Simulation summary

chalcopyrite silver indium sulfide (I-42d), biaxially strained by -3% in the (110) plane
functional: DFT-PBEsol
elastic strain energy: 11.56 meV per atom
average in-plane normal stress (+ tensile, − compressive): -2.555 GPa

O3-lithium cobalt oxide, uniaxially strained by +4.5% along [0001], zero transverse strain
functional: DFT-PBEsol
calculated smallest direct gap: 0.968 eV

Pt8Ge3Si (Pmm2)
functional: MACE-MPA-0 (machine-learned potential)
remark: doubtful: it relaxed to a cell whose proportions differ from the given one's by over 8%
lowest zone-center optical phonon frequency (negative if imaginary): -108.1 1/cm

Fe3Co2Ni (P4/mmm), biaxially strained by +3% in the (001) plane
functional: DFT-PBE
length of lattice vector a: 2.952 Å
lattice constant c: 8.033 Å
density ρ: 8.163 g/cm^3
mean NN distance: 2.475 Å
shortest Co nearest-neighbour distance: 2.470 Å
longest Co bond length in the first coordination shell: 2.952 Å

IrCu (P-1)
functional: PET-OMAD-S (machine-learned potential)
ΔE_f: 0.5 eV per atom

Cs2Sn2Br3I3 (Pmmm), biaxially strained by -0.75% in the (001) plane
functional: HSE06@PBE
calculated smallest direct gap: 0.814 eV
observed: unstrained Cs2Sn2Br3I3 (alloy, Pm-3m): band gap 1.56 eV (diffuse reflectance)

Sr2TiTaO6 (P4/mmm), +1.5% biaxial strain in the (001) plane, other dimensions held
functional: DFT-PBEsol
electronic density of states near the Fermi level (within about 0.2 eV): 0.213 states/eV per atom
elastic strain energy: 7.520 meV per atom
average in-plane normal stress (+ tensile, − compressive): 6.568 GPa

Li4RuCo3O8 (R-3m)
functional: CHGNet 0.3.0 (machine-learned potential)
remark: without LO-TO splitting
highest-frequency Γ mode without LO–TO splitting: 568 1/cm

HfZrS4, sheet, biaxial strain ε_∥ = +1.5%
functional: DFT-r2SCAN
E_vac − E_CBM: 5.1 eV

LiFeAsO4 (lithium iron arsenate) (I-4)
functional: DFT-PBE
cell volume per atom: 14 Å3/atom

MgZnSiO4 (Imma), uniaxially strained by +1.2% along [010]
functional: rigid-ion Morse (force field)
cell volume per atom: 10 Å3/atom

SrMg2P2 (P-3m1), constrained to the SrMg2As2 lattice
functional: PBEsol+D3(BJ)
calculated smallest direct gap: 1.662 eV

In2GaP3 (I-4m2)
functional: PET-MAD-S 1.6 (machine-learned potential)
lowest zone-center optical phonon frequency (negative if imaginary): 67.31 1/cm

Au3Bi (Fm-3m)
functional: DFT-PBEsol
cell volume per atom: 20 Å3/atom

PdTe (palladium monotelluride) (R-3m)
functional: SevenNet-0 (machine-learned potential)
remark: doubtful: it includes the strain energy of another functional's geometry
ΔE_f: -0.3 eV per atom
observed: PdTe (P63/mmc): formation enthalpy -9 kcal/mol (298 K)

CdHgZn2S4 (P3m1)
functional: DFT-PBE
remark: doubtful
static dielectric constant: 12

GaAl3O6 (Cm), uniaxially strained by +1% along [100]
functional: PET-MAD-S 1.6+D3(BJ) (machine-learned potential)
elastic strain energy: 0.594 meV per atom
σ (uniaxial, tension positive): 1.977 GPa

InAl3Sb2As2 (Amm2), constrained to the GaAl3Sb2As2 lattice
functional: r²SCAN+D3(BJ)
G_VRH: 34.06 GPa
E_Hill: 89.17 GPa
Poisson's ratio from the Hill-averaged bulk and shear moduli: 0.309
aggregate compressional wave velocity V_P: 5.082 km/s
polycrystalline transverse sound velocity: 2.672 km/s

ferroelectric lithium niobate, uniaxially strained by -1% along [11-20]
functional: PET-OMAD-S (machine-learned potential)
remark: without LO-TO splitting
highest-frequency Γ mode without LO–TO splitting: 866 1/cm
observed: unstrained LiNbO3 (R-3): highest zone-centre phonon 738 cm⁻¹ (powder, Raman scattering)

Zr2SSe3 (P3m1)
functional: GFN1-xTB (tight binding)
remark: doubtful: it relaxed to a cell whose proportions differ from the given one's by over 8%
electronic density of states near the Fermi level (within about 0.2 eV): 0.303 states/eV per atom
G_VRH: 15.16 GPa
E_Hill: 41.15 GPa
second-order elastic constant C11: 104.6 GPa
second-order elastic constant C12: 46.58 GPa
second-order elastic constant C13: 20.44 GPa

CuSnO2, sheet
functional: DFT (LDA)
remark: doubtful
electronic density of states near the Fermi level (within about 0.2 eV): 0.221 states/eV per atom

Cd3SeTe2 (C222)
functional: r²SCAN+D3(BJ)
calculated smallest direct gap: 0.643 eV

Zn2STe (R3m)
functional: DFT-PBE
remark: without LO-TO splitting
highest-frequency Γ mode without LO–TO splitting: 283 1/cm

SnC7 (P-43m)
functional: PBE+D3(BJ)
electron effective mass m*: 0.50 m_e